First-principles data

GGA-PBEsol predicts that the (100) facet of BiLiSeTe (Pmn2_1) (d_slab = 8.9 Å) has an E_vac − E_VBM of 4.9 eV.
GGA-PBEsol predicts that the (010) facet of In3P2Sb (Imm2) (d_slab = 13.1 Å) has an E_vac − E_VBM of 4.6 eV.
HSE06@PBE predicts that a sheet of Ga2TeSe (P-3m1) (4 layers) has an E_vac − E_VBM of 5.0 eV.
PBE+D3(BJ) predicts that a freestanding sheet of 3R-MoSe2 (4-layer slab) (remark: doubtful) has an E_vac − E_VBM of 5.0 eV.
GGA-PBEsol gives the (110) facet of c-BN (d_slab = 3.8 Å) an E_vac − E_VBM of 6.3 eV.
PW91 predicts that the (110) facet of rock-salt AgCl (d_slab = 9.6 Å) has an E_vac − E_VBM of 5.5 eV. In experiments on AgCl (Fm-3m), the ionisation energy is 6 eV (photoemission threshold).
HSE06 predicts that the (11-20) facet of AlGaSb2 (R3m) (d_slab = 6.6 Å) has an E_vac − E_VBM of 5.1 eV.
r²SCAN+rVV10 predicts that a freestanding sheet of FePTe3 (R-3) (1 layer thick) has an E_vac − E_VBM of 5.1 eV.
PW91 predicts that the (110) facet of SnGe (F-43m) (4.4 Å film with H-terminated surfaces) has an E_vac − E_VBM of 5.0 eV.
r²SCAN predicts that a (11-20)-oriented film of HfSiC2 (~10 Å thick, indexed on the ordered crystal's axes, outermost Hf replaced by Ti) has an E_vac − E_VBM of 4.2 eV.
GGA-PBEsol gives a (001)-oriented film of MgS (roughly 10 Å in thickness, outermost Mg sites occupied by Ca) an E_vac − E_VBM of 4.5 eV.
r²SCAN gives the (10-11) facet of C (R-3) (3.9 Å film with H-terminated surfaces) an E_vac − E_VBM of 4.8 eV.
HSE06 predicts that the (11-20) facet of Al2NP (P3m1) (d_slab = 5.2 Å) has an E_vac − E_VBM of 5.9 eV.
GGA-PBE gives the (11-20) surface of ScGaN2 (P3m1) (8.5 Å film) an E_vac − E_VBM of 4.4 eV.
rev-vdW-DF2 predicts that a freestanding sheet of 1T-HfS2 (2-layer slab) has an E_vac − E_VBM of 6.6 eV.
PBE0@PBE gives the (100) facet of monoclinic GaInO3 (C2/m) (d_slab = 19.1 Å) an E_vac − E_VBM of 8.3 eV.
GGA-PBE gives the (010) facet of mohite (SnCu2S3) (d_slab = 11.6 Å) an E_vac − E_VBM of 4.9 eV. Experiment gives SnCu2S3 (Cc) an ionisation energy of 5.18 eV (powder, photoemission yield spectroscopy).
LDA gives the (010) facet of Al4PAsSb2 (Cm) (d_slab = 8.3 Å) an E_vac − E_VBM of 5.2 eV.
vdW-DF predicts that the (110) facet of Li3As (Fm-3m) (d_slab = 15.2 Å) has an E_vac − E_VBM of 3.9 eV.
GGA-PBEsol predicts that the (10-11) surface of rhombohedral Al4C3 (R-3m) (14.4 Å film) has an E_vac − E_VBM of 4.2 eV.
HSE06@PBE gives the (010) surface of GaAlP2 (Pmc21) (6.7 Å film) an E_vac − E_VBM of 6.1 eV.
r²SCAN gives the (110) facet of zinc-blende InP (d_slab = 10.4 Å) an E_vac − E_VBM of 5.4 eV. Experimentally, the (110) surface of InP (F-43m) has an ionisation energy of 5.69 eV (zincblende, (110) face, 300 K, photoemission).
rev-vdW-DF2 predicts that the (10-10) facet of wurtzite AlAs (P6_3mc) (d_slab = 10.4 Å) has an E_vac − E_VBM of 5.5 eV. In the lab, AlAs (F-43m) shows an ionisation energy of 6 eV.
GGA-PBE gives the (001) facet of diamond cubic Si (Fd-3m) (5.5 Å film with H-terminated surfaces) an E_vac − E_VBM of 5.4 eV.
GGA-PBE predicts that the (11-20) facet of AlInCdO4 (R3m) (d_slab = 5.0 Å) has an E_vac − E_VBM of 5.6 eV.
r²SCAN gives the (11-20) facet of BiAgBa (P6_3/mmc) (d_slab = 9.8 Å) an E_vac − E_VBM of 3.6 eV.
AM05 gives the (11-20) facet of CdMgSe2 (P3m1) (d_slab = 4.3 Å) an E_vac − E_VBM of 6.2 eV.
RPBE gives a freestanding sheet of MoSeTe (P-3m1) (2-layer slab) an E_vac − E_VBM of 4.0 eV.
optB88-vdW gives a sheet of 3R-WS2 (R3m) (4 layers) (remark: doubtful) an E_vac − E_VBM of 5.2 eV. Measurements on WS2 (R3m) find an ionisation energy of 5.74 eV (film, 1 layer).
LDA gives the (100) facet of Zn2Mg3O5 (C2/m) (d_slab = 8.6 Å) an E_vac − E_VBM of 4.4 eV.
PBE0@PBE predicts that a (0001)-oriented film of In2O3 (thickness: approx. 10 Å) has an E_vac − E_VBM of 8.0 eV.
GGA-PBEsol gives a hafnium dopant on a zirconium site (next to 4 S and 4 Se) in a sheet of ZrSeS2 (1/8 substitution) (remark: doubtful) an E_vac − E_VBM of 5.5 eV.